Computed values

CoFe2O4 in Fd-3m, at 5 GPa / PBEsol / lattice constant a 7.993 Å / density 6.103 g/cm³ / mean distance to the nearest neighbour 1.887 Å / shortest distance from O to its first shell of neighbours 1.875 Å / longest distance from O to its first shell of neighbours 1.918 Å / change in volume -1.979 %; vs experiment: CoFe2O4 (spinel, Fd-3m) at ambient pressure: a = 8.38 Å (298 K), density = 5.3 g/cm³
HfNb<sub>5</sub>CN<sub>5</sub> in P3m1, No. 156, at a pressure of 8 GPa / r2SCAN / lattice constant a 3.120 Å / lattice constant c 15.25 Å / density 9.368 g/cm³ / mean distance to the nearest neighbour 2.184 Å / shortest distance from Hf to its first shell of neighbours 2.182 Å / longest distance from Hf to its first shell of neighbours 2.207 Å
ordered Zr<sub>0.5</sub>Ti<sub>0.5</sub>O<sub>2</sub> in Cmmm, No. 65, under uniaxial strain of +2.25% in the [010] direction / PBEsol / lattice constant a 6.654 Å / lattice constant b 6.857 Å / lattice constant c 3.089 Å / density 4.786 g/cm³ / mean distance to the nearest neighbour 1.991 Å / shortest distance from Ti to its first shell of neighbours 1.960 Å; vs experiment: unstrained Zr0.5Ti0.5O2 (orthorhombic, Pbcn): density = 5.15 g/cm³ (theoretical density from unit cell)
LaYO<sub>3</sub> in P3m1, No. 156, at a pressure of 2.5 GPa / PBEsol / lattice constant a 3.765 Å / lattice constant c 5.845 Å / density 6.382 g/cm³ / mean distance to the nearest neighbour 2.298 Å / shortest distance from Y to its first shell of neighbours 2.194 Å / longest distance from Y to its first shell of neighbours 2.219 Å
Fe2MnNiB4 in Pm / PBEsol / lattice constant a 3.981 Å / lattice constant b 2.956 Å / lattice constant c 5.307 Å / density 7.140 g/cm³ / mean distance to the nearest neighbour 1.947 Å / β of the conventional cell 90.36 °
hexagonal WO3 in P6/mmm / r2SCAN / lattice constant a 7.404 Å / lattice constant c 3.808 Å / density 6.388 g/cm³ / mean distance to the nearest neighbour 1.906 Å; vs experiment: a = 7.298, c = 3.899 Å (diffraction); WO3 (P21/c): density = 7.16 g/cm³ (crystalline, approximate)
monoclinic NaOH, +1.5% (010) biaxial strain / PBEsol / lattice constant a 3.458 Å / lattice constant b 3.354 Å / lattice constant c 5.740 Å / density 2.086 g/cm³ / mean distance to the nearest neighbour 1.421 Å / shortest distance from H to its first shell of neighbours 0.978 Å; vs experiment: unstrained NaOH (Cmcm): density = 2.03 g/cm³
HfZr<sub>4</sub>V<sub>2</sub>N<sub>7</sub> in Cm, No. 8, -1% (001) biaxial strain / PBEsol / lattice constant a 10.27 Å / lattice constant b 3.097 Å / lattice constant c 9.473 Å / density 8.236 g/cm³ / mean distance to the nearest neighbour 2.139 Å / shortest distance from Hf to its first shell of neighbours 2.170 Å
Na5InSe2S2 in P21, -0.5% uniaxial strain along [001] / PBEsol / lattice constant a 6.822 Å / lattice constant b 9.125 Å / lattice constant c 7.858 Å / density 3.068 g/cm³ / mean distance to the nearest neighbour 2.659 Å / shortest distance from Na to its first shell of neighbours 2.708 Å
CuCo2AlO4 in C2/m / PBE / lattice constant a 11.61 Å / lattice constant b 2.880 Å / lattice constant c 4.971 Å / density 5.499 g/cm³ / mean distance to the nearest neighbour 1.892 Å / β of the conventional cell 98.19 °
Sr5V2Cr3O14 in P1 / PBE+U / lattice constant a 5.689 Å / lattice constant b 5.698 Å / lattice constant c 11.75 Å
Cd8S3Te5 in P3m1, -1% uniaxial strain along [0001] / PBEsol / lattice constant a 4.429 Å / lattice constant c 28.64 Å / density 5.577 g/cm³ / mean distance to the nearest neighbour 2.647 Å / shortest distance from Te to its first shell of neighbours 2.763 Å / longest distance from Te to its first shell of neighbours 2.810 Å